Q: What does PBEsol give for Rb2NbBr2I4 (C2/m, monoclinic)?
A: The mean atomic volume is 36.8 Å^3/atom.

Task: estimate the r²SCAN result for Ru2BiPb3 intermetallic (C2/m, monoclinic).
Answer: mean atomic volume 25.5 Å^3/atom

Q: What does rev-vdW-DF2 give for PdTa2S4Se2 (C2/m)?
A: The mean atomic volume is 20.2 Å^3/atom.

Task: estimate the PET-OMat-S (machine-learned potential) result for LaVN2 (P3121).
Answer: mean atomic volume 15.0 Å^3/atom

Task: estimate the SevenNet-0 (machine-learned potential) result for BaSrTiRuO6 (F-43m, cubic).
Answer: mean atomic volume 12.8 Å^3/atom

Q: What does r²SCAN give for TaTiMn4Al2 intermetallic (P4/mmm, tetragonal) (remark: doubtful)?
A: The mean atomic volume is 14.5 Å^3/atom.

Q: What does HSE06 give for Nb2O3 (niobium oxide) (R-3, rhombohedral)?
A: The mean atomic volume is 13.5 Å^3/atom.

Task: estimate the SevenNet-0+D3(BJ) (machine-learned potential) result for La4H3FCl8 (Imm2) (remark: doubtful: it relaxed to a cell whose proportions differ from the given one's by over 8%).
Answer: mean atomic volume 21.5 Å^3/atom

Q: What does PBEsol give for Ba2PbCaSe3S (P1)?
A: The mean atomic volume is 30.1 Å^3/atom.

Q: What does r2SCAN+SOC give for ordered Ta1.5Nb1.5Mo (R-3m, rhombohedral)?
A: The mean atomic volume is 17.3 Å^3/atom.

Task: estimate the HSE06 result for BeZn4S3Te2 (R3m, rhombohedral).
Answer: mean atomic volume 22.3 Å^3/atom

Q: What does HSE06+D3(BJ) give for ordered Si0.5Ge0.5S (Cm, monoclinic)?
A: The mean atomic volume is 22.2 Å^3/atom.

Q: What does PBEsol give for Ru4Co4Si3Ge (Pm, monoclinic)?
A: The mean atomic volume is 11.8 Å^3/atom.

Task: estimate the PBEsol result for Ir6Zn3AlGa2 intermetallic (Cmmm, orthorhombic).
Answer: mean atomic volume 13.5 Å^3/atom

Q: What does HSE12 give for HfPd6In intermetallic (P4/mmm, tetragonal)?
A: The mean atomic volume is 15.9 Å^3/atom.

Task: estimate the r²SCAN result for CaIrB (calcium iridium boride) (C2/m, monoclinic).
Answer: mean atomic volume 17.9 Å^3/atom

Q: What does PBEsol give for VSnS3Se (Ima2, orthorhombic)?
A: The mean atomic volume is 21.7 Å^3/atom.

Task: estimate the PET-OMAD-S (machine-learned potential) result for Ca3PCl3 (Pm-3m, cubic).
Answer: mean atomic volume 25.4 Å^3/atom
As measured, it has a volume of 26.22 Å³/atom (diffraction).

Q: What does rVV10 give for SrGe2P2 (R-3m, rhombohedral)?
A: The mean atomic volume is 23.4 Å^3/atom.

Task: estimate the r²SCAN result for BaSrNi2Zn2Ge4 (C222, orthorhombic).
Answer: mean atomic volume 19.4 Å^3/atom

Task: estimate the PET-OMAD-S (machine-learned potential) result for MgLu3Rh3Cu2 intermetallic (Amm2, orthorhombic).
Answer: mean atomic volume 17.5 Å^3/atom

Task: estimate the r²SCAN result for PdPtGe (palladium platinum germanide) (P4/nmm, tetragonal).
Answer: mean atomic volume 15.9 Å^3/atom

Task: estimate the r²SCAN result for SrVSbO6 (Cm).
Answer: mean atomic volume 13.9 Å^3/atom

Q: What does MACE-MPA-0+D3(BJ) (machine-learned potential) give for Ba2SrIn2P4 (C2/m)?
A: The mean atomic volume is 27.6 Å^3/atom.

Task: estimate the r2SCAN+rVV10 result for antifluorite Mg2Si.
Answer: mean atomic volume 21.0 Å^3/atom
As measured, it has a volume of 21.22 Å³/atom (diffraction).

Q: What does PBEsol give for NaRuO2 (sodium ruthenium oxide) (Pnnm, orthorhombic)?
A: The mean atomic volume is 9.8 Å^3/atom.
When NaRuO2 (R-3m) is measured, the volume is 10.84 Å³/atom (diffraction).

Task: estimate the r²SCAN result for TiPd2Zn3 intermetallic (P4mm, tetragonal).
Answer: mean atomic volume 14.5 Å^3/atom

Task: estimate the HSE06+D3 result for Al2Se5 (aluminum selenide) (C2/m, monoclinic).
Answer: mean atomic volume 25.7 Å^3/atom

Q: What does vdW-DF2 give for Hf6Zn4InPb intermetallic (I4/mmm, tetragonal)?
A: The mean atomic volume is 21.0 Å^3/atom.

Task: estimate the PET-MAD-S 1.6 (machine-learned potential) result for ScAgCr2O8 (scandium silver chromium oxide) (I-4m2, tetragonal).
Answer: mean atomic volume 12.4 Å^3/atom

Task: estimate the PET-OMat-S (machine-learned potential) result for Cd2ZnS2Te (Cm).
Answer: mean atomic volume 27.0 Å^3/atom

Task: estimate the HSE12s result for CaMgAg2Au3 intermetallic (C2, monoclinic).
Answer: mean atomic volume 20.0 Å^3/atom